Simulation summary

We ran r2SCAN on Li2CaSiO4 (space group I-42m) and found that its mean atomic volume is 10.2 Å^3/atom. When Li2CaSiO4 (I-42m) is measured, the volume is 10.33 Å³/atom (diffraction).